DFT results

When DyCuNiGe2 (No. 119) (-1.5% [100] uniaxial strain) is calculated with GGA-PBEsol, the c is 10.06 angstrom, the density ρ is 8.968 g/cm³, the average nearest-neighbor distance is 2.502 angstrom, the shortest Dy nearest-neighbour distance is 3.072 angstrom, the distance from dysprosium to the furthest atom in its first coordination sphere is 3.232 angstrom and the mean ε_trans is 0.416 %.

When TaV2Ge2 (No. 127) (-1% [100] uniaxial strain) is calculated with r²SCAN, the c is 3.279 angstrom, the density ρ is 9.584 g/cm³, the average nearest-neighbor distance is 2.538 angstrom, the shortest Ta nearest-neighbour distance is 2.616 angstrom, the distance from tantalum to the furthest atom in its first coordination sphere is 2.638 angstrom and the mean ε_trans is 0.660 %.

We ran r²SCAN on Sc4Zr2Al2SiC (I4/mmm) (-1.2% uniaxial strain along [100]) and found that its c is 9.542 angstrom, its density ρ is 3.629 g/cm³, its average nearest-neighbor distance is 2.456 angstrom, its shortest Sc nearest-neighbour distance is 2.204 angstrom, its distance from scandium to the furthest atom in its first coordination sphere is 2.474 angstrom and its mean ε_trans is 0.324 %.

We ran r²SCAN on Nb2Co3Cu (No. 166) (biaxial ε_∥ = +1%, (10-10) plane) and found that its c is 11.57 angstrom, its density ρ is 9.195 g/cm³, its average nearest-neighbor distance is 2.503 angstrom, its shortest Nb nearest-neighbour distance is 2.762 angstrom, its distance from niobium to the furthest atom in its first coordination sphere is 2.936 angstrom and its strain perpendicular to the (10-10) plane is -0.733 %.

We ran HSE on ordered Cd0.5Zn0.5S0.5Se0.5 (No. 186) (biaxial ε_∥ = +1%, (10-10) plane) and found that its c is 13.52 angstrom, its density ρ is 4.885 g/cm³, its average nearest-neighbor distance is 2.434 angstrom, its shortest Cd nearest-neighbour distance is 2.538 angstrom, its distance from cadmium to the furthest atom in its first coordination sphere is 2.669 angstrom and its strain perpendicular to the (10-10) plane is -0.897 %.

When VSn4 (No. 121) (+1% [100] uniaxial strain) is calculated with GGA-PBEsol, the c is 6.465 angstrom, the density ρ is 7.373 g/cm³, the average nearest-neighbor distance is 2.722 angstrom, the shortest V nearest-neighbour distance is 2.722 angstrom, the distance from vanadium to the furthest atom in its first coordination sphere is 2.745 angstrom and the mean ε_trans is -0.387 %.

We ran HSE on C40 MoSi2 (-1% [11-20] uniaxial strain) and found that its c is 6.570 angstrom, its density ρ is 6.437 g/cm³, its average nearest-neighbor distance is 2.546 angstrom, its shortest Si nearest-neighbour distance is 2.540 angstrom, its distance from silicon to the furthest atom in its first coordination sphere is 2.665 angstrom and its mean ε_trans is 0.188 %. In experiments on unstrained MoSi2 (β, CrSi2 type, P6222), a = 4.596, c = 6.55 Å and the density is 6.32 g/cm³.

We ran HSE on PbHgSe2 (No. 26) (remark: doubtful: two programs disagree under PBEsol) and found that its c is 6.752 angstrom.

We ran r²SCAN on CrRh5 (No. 123) (-2.4% [100] uniaxial strain) and found that its c is 11.39 angstrom, its density ρ is 11.87 g/cm³, its average nearest-neighbor distance is 2.584 angstrom, its shortest Cr nearest-neighbour distance is 2.563 angstrom, its distance from chromium to the furthest atom in its first coordination sphere is 2.673 angstrom and its mean ε_trans is 0.583 %.

We ran GGA-PBEsol on NpNi2Ge2 (No. 123) (+1% [001] uniaxial strain) (remark: doubtful) and found that its c is 9.906 angstrom, its density ρ is 10.72 g/cm³ and its shortest Ni nearest-neighbour distance is 2.331 angstrom.

When Ba2MnO3 (No. 164) (at a pressure of 4 GPa) is calculated with HSE, the c is 8.852 angstrom, the density ρ is 6.337 g/cm³, the average nearest-neighbor distance is 2.503 angstrom, the shortest O nearest-neighbour distance is 2.358 angstrom, the distance from oxygen to the furthest atom in its first coordination sphere is 2.662 angstrom and the volume strain ε_V is -3.952 %.

We ran HSE on chalcopyrite AgGaS2 (biaxial ε_∥ = -1.6%, (100) plane) and found that its c is 10.28 angstrom, its density ρ is 4.680 g/cm³, its average nearest-neighbor distance is 2.350 angstrom, its shortest Ag nearest-neighbour distance is 2.556 angstrom, its distance from silver to the furthest atom in its first coordination sphere is 2.564 angstrom and its strain perpendicular to the (100) plane is 2.046 %. In the lab, unstrained AgGaS2 (I-42d) shows c = 10.28 Å. In the lab, unstrained AgGaS2 (chalcopyrite, I-42d) shows a density of 4.72 g/cm³ (X-ray).

We ran r²SCAN on Pt2HgSn4 (No. 166) (remark: doubtful: two programs disagree under PBEsol) and found that its c is 27.81 angstrom.

When MgAl2O4 (No. 160) (-2.4% [11-20] uniaxial strain) is calculated with HSE, the c is 56.18 angstrom, the density ρ is 3.632 g/cm³, the average nearest-neighbor distance is 1.886 angstrom, the shortest Al nearest-neighbour distance is 1.797 angstrom, the distance from aluminum to the furthest atom in its first coordination sphere is 2.062 angstrom and the mean ε_trans is 0.620 %. When unstrained MgAl2O4 (spinel, Fd-3m) is measured, the density is 3.6 g/cm³ (296 K).

We ran r²SCAN on AuSbO2 (No. 166) (biaxial ε_∥ = -1%, (0001) plane) (remark: doubtful) and found that its c is 18.47 angstrom and its average nearest-neighbor distance is 2.100 angstrom.

We ran r2SCAN+D3(BJ) on 2H-NbS2 (-2% [11-20] uniaxial strain) and found that its c is 11.96 angstrom, its density ρ is 4.598 g/cm³, its average nearest-neighbor distance is 2.460 angstrom, its shortest S nearest-neighbour distance is 2.460 angstrom, its distance from sulfur to the furthest atom in its first coordination sphere is 2.474 angstrom and its mean ε_trans is 0.481 %. Measurements on unstrained NbS2 (P63/mmc) find a = 3.33, c = 11.95 Å (X-ray diffraction). Measurements on unstrained NbS2 (hexagonal, P63/mmc) find a density of 4.41 g/cm³.

We ran GGA-PBEsol on MnFe2Pt2Ni5 (No. 123) (-1% [100] uniaxial strain) and found that its c is 17.68 angstrom, its density ρ is 11.96 g/cm³, its average nearest-neighbor distance is 2.501 angstrom, its shortest Fe nearest-neighbour distance is 2.475 angstrom, its distance from iron to the furthest atom in its first coordination sphere is 2.596 angstrom and its mean ε_trans is 0.290 %.

When C10H5F5Fe (P21/m) (at 2 GPa) is calculated with HSE06+D3 (remark: doubtful: two programs disagree under rVV10), the c is 6.951 angstrom and the volume strain ε_V is -11.35 %. In the lab, C10H5F5Fe (P21/m) shows a = 6.632, b = 10.479, c = 7.011 Å (single crystal, 100 K, single-crystal X-ray diffraction, on the paper's own axes).

We ran HSE on Ca4Bi2O (No. 139) (biaxial ε_∥ = +1.5%, (100) plane) and found that its c is 16.80 angstrom, its density ρ is 5.179 g/cm³, its average nearest-neighbor distance is 2.745 angstrom, its shortest Ca nearest-neighbour distance is 2.355 angstrom, its distance from calcium to the furthest atom in its first coordination sphere is 2.750 angstrom and its strain perpendicular to the (100) plane is -0.724 %. Measurements on unstrained Ca4Bi2O (I4/mmm) find c = 16.505 Å.

When akimotoite (MgSiO3) (No. 148) (biaxial ε_∥ = -1.5%, (11-20) plane) is calculated with HSE, the c is 13.35 angstrom, the density ρ is 3.905 g/cm³, the average nearest-neighbor distance is 1.795 angstrom, the shortest Si nearest-neighbour distance is 1.748 angstrom, the distance from silicon to the furthest atom in its first coordination sphere is 1.831 angstrom and the strain perpendicular to the (11-20) plane is 0.816 %. Measurements on unstrained MgSiO3 (R-3) find a = 4.729, c = 13.561 Å (single crystal, single-crystal X-ray diffraction). Measurements on unstrained MgSiO3 (akimotoite, R-3) find a density of 3.8 g/cm³.

We ran HSE on WInO4 (No. 164) (biaxial ε_∥ = -3%, (10-10) plane) and found that its c is 7.344 angstrom, its density ρ is 5.509 g/cm³, its average nearest-neighbor distance is 1.888 angstrom, its shortest W nearest-neighbour distance is 1.736 angstrom, its distance from tungsten to the furthest atom in its first coordination sphere is 1.795 angstrom and its strain perpendicular to the (10-10) plane is 2.002 %.

When MgHg2Zn3Te6 (No. 156) (biaxial ε_∥ = -1.2%, (10-10) plane) is calculated with HSE, the c is 21.82 angstrom, the density ρ is 6.106 g/cm³, the average nearest-neighbor distance is 2.698 angstrom, the shortest Hg nearest-neighbour distance is 2.788 angstrom, the distance from mercury to the furthest atom in its first coordination sphere is 2.804 angstrom and the strain perpendicular to the (10-10) plane is 1.063 %.

We ran r²SCAN on tetragonal Cu3AsS4 (biaxial ε_∥ = -2.4%, (100) plane) and found that its c is 10.22 angstrom, its density ρ is 4.607 g/cm³, its average nearest-neighbor distance is 2.252 angstrom, its shortest S nearest-neighbour distance is 2.244 angstrom, its distance from sulfur to the furthest atom in its first coordination sphere is 2.290 angstrom and its strain perpendicular to the (100) plane is 2.922 %. In the lab, unstrained Cu3AsS4 (luzonite, I-42m) shows a = 5.29, c = 10.465 Å (synthetic) and a density of 4.4 g/cm³.

When UFeAs2 (No. 129) (+2% [100] uniaxial strain) is calculated with GGA-PBEsol, the c is 8.555 angstrom, the density ρ is 11.03 g/cm³, the average nearest-neighbor distance is 2.598 angstrom, the shortest As nearest-neighbour distance is 2.383 angstrom, the distance from arsenic to the furthest atom in its first coordination sphere is 2.975 angstrom and the mean ε_trans is -0.662 %.